PBE gives Sr2CoMnO5 in P4/mmm, tetragonal (+2.4% axial strain along [001] at fixed cross-section) a density of states within about 0.2 eV of the Fermi level of 0.665 states/eV per atom, a spin polarisation near the Fermi level of -77.44 %, a largest spin moment on one atom of 3.004 μB, an energy relative to the unstrained cell of 4.693 meV/atom and a uniaxial stress, positive in tension of 5.004 GPa.
r2SCANh gives Sr2BN2Br in R-3m, rhombohedral a calculated band gap of 3.57 eV.
B3LYP predicts that PbTiO3 in Amm2 (on the lattice of PbZrO3) has a calculated band gap of 4.02 eV.
PBEsol gives ordered AlP0.5As0.25Sb0.25 in R3m, rhombohedral a calculated band gap of 0.23 eV.
MACE-MPA-0 (machine-learned potential) gives WVO4 in Cmmm, orthorhombic (biaxially strained by -1% in the (010) plane) (remark: doubtful: it relaxed to a cell whose proportions differ from the given one's by over 8%) a volume of 11.4 Å³ per atom.
rev-vdW-DF2 predicts that ScGe2SbS5 in P3m1 has a density of 4.069 g/cm³, a mean distance to the nearest neighbour of 2.628 Å, a lattice constant a of 3.811 Å, a lattice constant c of 15.32 Å and a mean distance from the S site to its first shell of neighbours of 2.707 Å.
LDA predicts that Ni3Ga2Sn2 in Cm has a formation energy of -0.23 eV per atom.
HSEsol gives NbTiO4 in I-4m2, tetragonal a largest spin moment on one atom of 0.469 μB.
PBE gives Cs2CuAsCl6 in Fm-3m a volume of 27.1 Å³ per atom.
PBEsol predicts that Zr2N in P42/mnm, tetragonal (biaxially strained by -3% in the (001) plane) has a volume of 15.1 Å³ per atom.
PBE predicts that TeSe5 in C2 (at 1.5 GPa) has a lowest optical phonon at the zone centre (negative if imaginary) of 49.03 cm⁻¹.
TPSS predicts that Hf4CN3 in Cmmm, orthorhombic has a density of states within about 0.2 eV of the Fermi level of 0.248 states/eV per atom.
PBE+D3 predicts that GaBAsSb in R3m, rhombohedral has a bulk modulus of 76 GPa.
LDA predicts that ScGaAl2O6 in R3, rhombohedral (biaxially strained by +2.4% in the (10-10) plane) has an energy relative to the unstrained cell of 12.38 meV/atom and a mean in-plane stress, positive in tension of 8.938 GPa.
In experiments on NiO (R-3m), the bulk modulus is 173.3 GPa (trigonal, single crystal, 296 K, adiabatic, Hill average, ultrasonic pulse). SevenNet-l3i5 (machine-learned potential) predicts that nickelous oxide (NiO) in R-3m, rhombohedral has a bulk modulus of 159 GPa.
r2SCAN gives NaCuH2Se2 in C2, monoclinic (remark: doubtful: it relaxed to a cell whose proportions differ from the given one's by over 8%) a calculated smallest direct gap of 2.438 eV.
r2SCAN predicts that CsBMo2O8 in P-3m1, trigonal (remark: doubtful) has a hole mass (harmonic mean over directions) of 2.200 m_e.
PBE gives LaCo2GeSi in I4mm a density of states within about 0.2 eV of the Fermi level of 0.842 states/eV per atom.
PET-OMat-S (machine-learned potential) predicts that Ga3Al3N5Sb in P3m1 has a lowest optical phonon at the zone centre (negative if imaginary) of 17.49 cm⁻¹.
PBE+U gives EuZnF4 in Cmcm, orthorhombic a lattice constant a of 4.174 Å, a lattice constant b of 15.39 Å and a lattice constant c of 5.633 Å.
LDA predicts that FeAg in R-3m, rhombohedral (biaxially strained by +0.8% in the (10-10) plane) has a calculated band gap of 0.00 eV.
When unstrained ZrO2 (P21/c) is measured, the volume is 11.88 Å³/atom (diffraction). PBE predicts that anatase-type zirconium(IV) oxide (biaxially strained by +3% in the (001) plane) has a volume of 14.8 Å³ per atom.
PBE0@PBE gives a 2D slab of GeSb2SeTe3 (uniaxial ε = +1% along the shortest lattice translation) a calculated band gap of 1.59 eV.
LDA gives CrHf4NbN6 in P-3m1, trigonal a density of states within about 0.4 eV of the Fermi level of 0.325 states/eV per atom, a spin polarisation near the Fermi level of -8.65 % and a largest spin moment on one atom of 1.670 μB.
PBE+D4 gives Hg4SbB3O10 in Cm, monoclinic (remark: doubtful) a hole mass (harmonic mean over directions) of 2.542 m_e.
PBEsol gives BaCaZr2O6 in P4/mmm (on the lattice of BaSrZr2O6) (remark: doubtful) a hole mass (harmonic mean over directions) of 1.267 m_e.
r2SCAN gives CuPt-ordered InP0.5As0.5 in R3m, rhombohedral (biaxially strained by +3% in the (10-10) plane) a strain normal to the (10-10) plane of -2.075 %.
PBE predicts that VMnAlC in P-3m1, trigonal (ordering with P3m1 symmetry, 0% of pairs unlike) has a density of states within about 0.4 eV of the Fermi level of 0.569 states/eV per atom, a spin polarisation near the Fermi level of -8.93 %, a largest spin moment on one atom of 2.200 μB and an energy relative to the P-6m2 order of -19.00 meV/atom.
mBJ predicts that Mg2TiSiO6 in Cm, monoclinic has an electron effective mass of 2.03 electron masses.
MACE-MPA-0 (machine-learned potential) gives Hf2ZrNbN4 in Pmm2 a formation energy of -1.61 eV per atom.
PBEsol gives Na2Cu2TeO6 in C2/m, monoclinic (+0.5% [001] uniaxial strain) (remark: doubtful) a hole mass (harmonic mean over directions) of 4.935 m_e.
PBE gives Sn5Si9 in R3m, rhombohedral (+2.4% [11-20] uniaxial strain) a density of states within about 0.4 eV of the Fermi level of 0.070 states/eV per atom, an energy relative to the unstrained cell of 4.391 meV/atom and a uniaxial stress, positive in tension of 2.272 GPa.